Computed values

| crystal | symmetry | system | method | remark | calculated energy gap [eV] | experiment |
|---|---|---|---|---|---|---|
| Li6SbBi | P-6m2 | - | LDA | - | 0.40 | - |
| Cd3PSb | Pmm2 | biaxially strained by -1% in the (001) plane | GGA-PBEsol | - | 0.00 | - |
| SrCaTi2O6 | Cmcm | +2% biaxial strain in the (001) plane, other dimensions held | GGA-PBE | - | 1.95 | - |
| LiAgF2 | R-3m | - | HSE06@PBE | - | 3.21 | - |
| PdAuSn8 | C222 | biaxially strained by +1% in the (001) plane | GGA-PBEsol | - | 0.00 | - |
| YCuCoP2 | I-4m2 | - | PW91 | - | 0.00 | - |
| Ta3NbS7Se | P3m1 | (0001)-plane biaxial strain: +3%, cell clamped out of plane | PBE+D3(BJ) | - | 0.00 | - |
| In2AlP2As | P3m1 | - | HSE | - | 1.34 | - |
| CdZn5S4Se2 | P3m1 | uniaxial strain ε = +1.6% along [1-100] | MS2 | - | 1.68 | - |
| C | - | nanosheet, biaxially strained in plane by -1% | HSE | - | 0.00 | - |
| K2SeBr6 | Fm-3m | at a pressure of 2 GPa | HSE06@PBE | doubtful: the step to a band edge, which was taken from another method's bands, may not hold here | 2.06 | - |
| PbHfO3 | P4mm | - | HSEsol | - | 3.19 | PbHfO3 (perovskite, Pbam): band gap = 3.4 eV (optical measurement) |
| TiSn3O8 | Immm | uniaxial strain ε = -1.5% along [100] | HSEsol | - | 3.41 | - |
| delta-CsPbI3 | - | - | HSE06@PBE | - | 3.10 | - |
| AlTaC2 | P4/mmm | - | r2SCAN+rVV10 | - | 0.00 | - |
| PdCu5 | C2/m | biaxially strained by +1.6% in the (010) plane | GGA-PBEsol | - | 0.00 | - |
| Li2Cu2SeTe | P4mm | - | HSE | - | 1.77 | - |
| InAlPSb | Pmm2 | - | r²SCAN | - | 0.00 | - |
| NaLaZr2O6 | Fm-3m | - | HSE | - | 4.37 | - |
| CuAu-ordered InGaP2 | P-4m2 | - | PBE+D3(BJ) | - | 0.96 | InGaP2 (phase not stated): band gap = 1.8 eV |
| SnGeSi2O8 | C2 | - | PBE0@PBE | - | 6.12 | - |
| YTaO4 | P-4m2 | at 12 GPa | PBE0@PBE | - | 5.02 | YTaO4 (phase not stated) at ambient pressure: optical gap = 5.0 eV (luminescence excitation spectrum) |
| Y2Ag5Al | R-3m | - | r²SCAN | - | 0.00 | - |
| In5AlN6 | P3m1 | - | r2SCAN+D3(BJ) | - | 0.26 | - |
| GeBi2Se2Te2 | R3m | - | r2SCAN0 | - | 0.61 | - |
| TiSi4C5 | R3m | at 2 GPa | LDA | - | 1.11 | - |
| Mg3CdZn4O8 | Pm | - | PBE0@PBE | - | 3.60 | - |
| TaSi3CGe3 | Pmm2 | - | AM05 | - | 0.00 | - |
| HgZn4S3Se2 | R3m | - | HSE | - | 1.94 | - |
| defect chalcopyrite ZnIn2Se4 | - | - | GGA-PBE | - | 0.97 | band gap = 1.82 eV |
| LiPbI3 | Pm-3m | - | GGA-PBEsol | - | 1.14 | - |
| TaGe2 | Fddd | - | TPSS | - | 0.00 | TaGe2 (phase not stated): band gap = 0 eV (metallic, no gap) |